Q: What does rVV10 give for ScY3O (#221)?
A: The cell volume per atom is 23.2 Å^3/atom.

Q: What does r2SCAN give for Ga3InN4 (#115) (+0.75% uniaxial strain parallel to [100])?
A: The cell volume per atom is 12.4 Å^3/atom.

Q: What does HSE06 give for Zn3Ag6AuCd2 (#12)?
A: The cell volume per atom is 17.4 Å^3/atom.

Q: What does rev-vdW-DF2 give for AgZr2Sc2 (#139)?
A: The cell volume per atom is 21.6 Å^3/atom.

Q: What does PET-OMat-S (machine-learned potential) give for InNiGe (#216)?
A: The cell volume per atom is 17.9 Å^3/atom.

Task: estimate the LDA result for Ni2VIn3Se6 (#189).
Answer: cell volume per atom 20.5 Å^3/atom

Task: estimate the LDA result for Li2IrIn (F-43m).
Answer: cell volume per atom 14.8 Å^3/atom
When Li2IrIn (Fm-3m) is measured, the volume is 17.01 Å³/atom (diffraction).

Task: estimate the r2SCAN result for Ga4Sc2Ca4O13 (#121).
Answer: cell volume per atom 16.5 Å^3/atom